Calculated properties

| compound | space group | theory | result | measured |
|---|---|---|---|---|
| Li(H$_2$SeO$_3$)(HSeO$_3$) | Pc, no. 7 | r2SCAN | refractive index for light polarized along the b axis 1.698; refractive index n for polarisation along θ = 78° from z, φ = 0° from x 1.723; refractive index n for polarisation along θ = 12° from z, φ = 180° from x 1.753 | - |
| Ag2CdSiSe2S2 | Fmm2 | r2SCAN | n$_a$ 2.494; refractive index for light polarized along the b axis 2.584; refractive index n$_c$ (E ∥ c) 2.557 | - |
| Tl2HgSiSe4 | I-42m | r2SCAN | ordinary refractive index 2.874; refractive index n$_c$ (E ∥ c) 3.064 | - |
| ordered CdTe$_{0.5}$Se$_{0.5}$ | P$\bar{4}$m2, no. 115 | r2SCAN and r2SCAN+rVV10 | ordinary refractive index 2.667; refractive index n$_c$ (E ∥ c) 2.664 | - |
| Ge2SeS | Pmc21 | r2SCAN | n$_a$ 3.508; refractive index for light polarized along the b axis 3.385; refractive index n$_c$ (E ∥ c) 3.421 | - |
| AgPtPS$_2$ | Cmc2$_1$, no. 36 | r2SCAN | n$_a$ 3.863; refractive index for light polarized along the b axis 3.588; refractive index n$_c$ (E ∥ c) 3.768 | - |
| WSe$_2$ | P6$_3$mc, no. 186 | r2SCAN | ordinary refractive index 3.791; refractive index n$_c$ (E ∥ c) 2.469 | WSe2 (2H, P63/mmc): refractive index = 4.35 (single crystal, in the basal plane, 298 K, long-wavelength limit, interference fringes); WSe2 (P63/mmc): refractive index = 4.5 (at 589 nm, only one index listed) |
| Dy$_3$GaO$_6$ | Cmc2$_1$, no. 36 | r2SCAN | n$_a$ 1.961; refractive index for light polarized along the b axis 1.957; refractive index n$_c$ (E ∥ c) 1.995 | - |
| GeO2 | C2 | r2SCAN | refractive index n for polarisation along θ = 50° from z, φ = 0° from x 1.611; refractive index for light polarized along the b axis 1.613; refractive index n for polarisation along θ = 40° from z, φ = 180° from x 1.619 | GeO2 (P3221): refractive index = 1.695 (single crystal, at 589 nm, in the basal plane, polarizing microscope) |
| SrCaMgSbAs | Cmc2$_1$, no. 36 | r2SCAN and r2SCAN+rVV10 | n$_a$ 2.907; refractive index for light polarized along the b axis 2.898; refractive index n$_c$ (E ∥ c) 2.850 | - |
| GaAlO$_3$ | R32, no. 155 | r2SCAN | ordinary refractive index 1.879; refractive index n$_c$ (E ∥ c) 1.856 | - |
| BaLa$_2$S$_4$ | I$\bar{4}$2d, no. 122 | r2SCAN and r2SCAN+rVV10 | ordinary refractive index 2.573; refractive index n$_c$ (E ∥ c) 2.546 | - |